Calculated properties

We ran r²SCAN+U on triclinic NiCoV₄O₁₂ [P1] and found that its spontaneous magnetization is 0.24 T.
When hexagonal SrPt₃Zn₂ [P6/mmm] is calculated with r2SCAN meta-GGA (remark: metallic, and in good metals electrons carry most of the heat), the electronic thermal conductivity LσT at 300 K (Wiedemann–Franz) is 73 W m⁻¹ K⁻¹, the bulk modulus divided by modulus of rigidity is 2.08, the longitudinal sound velocity is 4.25 km/s, the S-wave velocity VS is 2.30 km/s, the average sound speed v_avg is 2.56 km/s, the ΘD is 291 K and the minimum lattice thermal conductivity is 0.71 W m⁻¹ K⁻¹.
When monoclinic Cr₂O(PO₄) [C2/c] is calculated with r²SCAN+U, the average Bader volume per Cr atom is 9.3 Å3, the average Bader volume per P atom is 2.8 Å3 and the average Bader volume per O atom is 13.6 Å3.
We ran r2SCAN meta-GGA on ScPt2Ge [Cmcm] and found that its plasma energy ħω_p is 3.76 eV, its rms electron group velocity at EF is 5.66 ×10⁵ m/s, its λ × ρ0 is 20.9 ×10⁻¹⁶ Ω m², its minimum plasma frequency is 2.30 eV, its maximum plasma frequency is 5.08 eV and its ρλ along the most favorable axis is 12.2 ×10⁻¹⁶ Ω m².
We ran r²SCAN+rVV10 on cubic Y₄Sb₃Te [Pm3̄m] and found that its reflectance (λ = 450 nm) is 36 %, its reflectance (λ = 550 nm) is 35 %, its reflectance (λ = 633 nm) is 33 % and its reflectance (λ = 650 nm) is 32 %.
When orthorhombic La₂Ag₃Al [Fmmm] is calculated with r2SCAN meta-GGA, the real part of the dielectric function at 633 nm is -10 and the imaginary part of the dielectric function at 633 nm is 13.
When triclinic Pr₈B₇Cl₇ [P1̄] is calculated with r2SCAN meta-GGA, the absorptive part of the interband relative permittivity at 0.5 eV is 16, the absorptive part of the interband relative permittivity at 0.75 eV is 13, the absorptive part of the interband relative permittivity at 1 eV is 11, the absorptive part of the interband relative permittivity at 1.25 eV is 11, the absorptive part of the interband relative permittivity at 1.5 eV is 10 and the absorptive part of the interband relative permittivity at 2 eV is 8.1.
When trigonal BaRuIrO₆ [P312] is calculated with r2SCAN meta-GGA, the avg. Bader charge (Ba) is 1.71 e, the avg. Bader charge (Ru) is 2.09 e, the avg. Bader charge (Ir) is 2.04 e and the avg. Bader charge (O) is -0.97 e.
We ran r2SCAN meta-GGA on Mg3SnN [Pm-3m] and found that its absorptive part of the interband relative permittivity at 0.5 eV is 35, its absorptive part of the interband relative permittivity at 0.75 eV is 27, its absorptive part of the interband relative permittivity at 1 eV is 22, its absorptive part of the interband relative permittivity at 1.25 eV is 15, its absorptive part of the interband relative permittivity at 1.5 eV is 4.6 and its absorptive part of the interband relative permittivity at 2 eV is 3.6.
When BiPtSe [P3m1] is calculated with r2SCAN meta-GGA, the interband ε2 averaged over 800–2500 nm is 25.
When cubic Gd₂Bi₂O₇ [Fd3̄m] is calculated with r2SCAN meta-GGA, the D_calc is 8.65 g/cm^3.
When tetragonal Ti₂Co₂Pt₂ZnAl [P4̄m2] is calculated with r2SCAN meta-GGA, the real part of the dielectric function at 633 nm is 17 and the imaginary part of the dielectric function at 633 nm is 22.
When rhombohedral PrZr₃F₁₅ [R3m] is calculated with r2SCAN meta-GGA, the ΔE(VB1–VB2) is 0.03 eV.
We ran r2SCAN meta-GGA on cubic RuIrP [F4̄3m] and found that its plasma energy ħω_p is 8.19 eV, its rms electron group velocity at EF is 6.72 ×10⁵ m/s and its λ × ρ0 is 5.39 ×10⁻¹⁶ Ω m².
We ran r²SCAN+rVV10 on monoclinic K₄PH [C2/c] and found that its hole effective mass along the b axis is 2.2 mₑ, its hole mass 10° off the ab-plane normal is 5.0 mₑ and its effective mass of holes at 10° to the a-axis is 9.5 mₑ.
When Ca2MnZrO6 [P21/c] is calculated with r²SCAN+U, the max. atomic-sphere spin moment ms is 2.60 Bohr magnetons, the average spin splitting within 1 eV below the valence band maximum is 0.022 eV, the splitting between spin-up and spin-down bands averaged over the bottom 1 eV of empty states is 0.017 eV and the ΔE (lowest non-altermagnetic order minus lowest altermagnetic order) is 0.1 meV per magnetic atom.
When triclinic Gd₂ZnPo₂O₆(SO₄)₂ [P1̄] is calculated with r²SCAN shifted to the HSE06 gap, the direct-transition absorption onset at α = 1 × 10⁴ cm⁻¹ is 5.65 eV, the calculated blueshift of the absorption onset from the bandgap is 0.21 eV, the direct-transition absorption onset at α = 10 × 10⁴ cm⁻¹ is 6.29 eV, the α_direct at λ = 589 nm is 0.00 per μm and the limiting efficiency of a 0.5-micrometre-thick solar cell based on the direct absorption spectrum is 0.0 %.
We ran r2SCAN meta-GGA on cubic FeRuRhGe [F4̄3m] and found that its optical absorption per unit volume of a small spherical particle in water between 400 and 700 nm is 9.1 μm²/μm³ and its optical absorption per unit volume of a small spherical particle in water between 700 and 1350 nm is 3.5 μm²/μm³.
We ran r²SCAN+rVV10 on tetragonal La₄YAs₅ [I4/m] and found that its plasma energy ħω_p is 0.53 eV, its rms electron group velocity at EF is 3.13 ×10⁵ m/s and its λ × ρ0 is 592 ×10⁻¹⁶ Ω m².
We ran r²SCAN+rVV10 on BiTeCl [P3m1] and found that its formation energy from the elements is -0.7 eV/atom. Measurements on BiTeCl (P63mc) find a formation enthalpy of -165.2 kJ/mol (298 K, from decomposition vapour pressure data).
When orthorhombic Ba₂MgAgZn₂ [Ibam] is calculated with r2SCAN meta-GGA, the modulus of the magnesium nuclear quadrupole coupling e²Qq/h is 5.73 MHz, the highest Mg NQR frequency is 1.53 MHz, the main component Vzz of the EFG tensor at Ag is 6.52 ×10²¹ V/m², the quadrupole asymmetry parameter for silver is 0.51, the main component Vzz of the EFG tensor at Zn is -1.70 ×10²¹ V/m² and the quadrupole asymmetry parameter for zinc is 0.26.
When CaCu4As2 [R-3m] is calculated with r2SCAN meta-GGA, the average Bader volume per Ca atom is 13.6 Å3, the average Bader volume per Cu atom is 12.6 Å3 and the average Bader volume per As atom is 23.4 Å3.
We ran r2SCAN meta-GGA on NaMgPdCl6 [C2/c] and found that its modulus of the magnesium nuclear quadrupole coupling e²Qq/h is 2.41 MHz and its highest Mg NQR frequency is 0.685 MHz.
We ran r2SCAN meta-GGA on Hf2Fe3Si4 [Cmce] and found that its formation energy from the elements is -0.5 eV/atom.
We ran r2SCAN meta-GGA on monoclinic La₄RuAg₂ [C2/m] and found that its occupation n_5d per La atom is 2.2, its mean energy of the filled lanthanum 5d states measured from the Fermi level is -1.56 eV, its occupation n_4f per La atom is 0.2, its mean energy of the filled lanthanum 4f states measured from the Fermi level is -1.59 eV, its occupation n_4d per Ru atom is 7.4 and its mean energy of the filled ruthenium 4d states measured from the Fermi level is -2.08 eV.
We ran HSE06 hybrid DFT on K3CeY2S6 [C2/m] and found that its calculated minimum vertical gap between the valence and conduction bands is 2.94 eV.
We ran r2SCAN meta-GGA on hexagonal UNi₂Al₃ [P6/mmm] and found that its plasma energy ħω_p is 2.97 eV, its rms electron group velocity at EF is 3.42 ×10⁵ m/s, its λ × ρ0 is 21.5 ×10⁻¹⁶ Ω m², its minimum plasma frequency is 2.35 eV, its maximum plasma frequency is 3.93 eV and its ρλ along the most favorable axis is 13.2 ×10⁻¹⁶ Ω m².
When rhombohedral K₂SiTe₃O₁₂ [R3̄m] is calculated with r2SCAN meta-GGA, the density of states effective mass for electrons is 0.34 mₑ, the Nc at 300 K is 5e+18 cm⁻³, the gap to the next-higher conduction band is 3.62 eV, the hole effective mass is 4.7 mₑ, the m*_DOS,h is 9.0 mₑ and the effective density of states in the valence band at 300 K is 6.8e+20 cm⁻³.
We ran r2SCAN meta-GGA on triclinic PdSi₃P₂ [P1] and found that its single-crystal elastic constant C45 is -9.0 GPa, its single-crystal elastic constant C46 is -21.1 GPa and its single-crystal elastic constant C56 is 6.0 GPa.
When orthorhombic FePt₂ [Cmcm] is calculated with r2SCAN meta-GGA, the B0 is 229 GPa.
We ran r2SCAN meta-GGA on tetragonal Cu₃SnS₄ [I4̄2m] and found that its ρ × λ (worst axis) is 22.4 ×10⁻¹⁶ Ω m².
When monoclinic Li₃Ca₂USe₆ [C2/m] is calculated with r2SCAN meta-GGA, the conduction-band effective mass is 6.20 mₑ.